PBE gives KLaHf$_{2}$O$_{6}$ (space group I$\bar{4}$2m) a volume of 14 Å³/atom. rVV10 gives ZnSnS$_{2}$ (space group P4/nmm) (2 GPa) a volume of 23 Å³/atom. PBEsol predicts that KCaHfNbO6 (space group F-43m) has a volume of 13 Å³/atom. When Li2PtGa (F-43m) is measured, the volume is 13.97 Å³/atom (diffraction). r2SCAN predicts that Li$_{2}$PtGa (space group F$\bar{4}$3m) has a volume of 14 Å³/atom.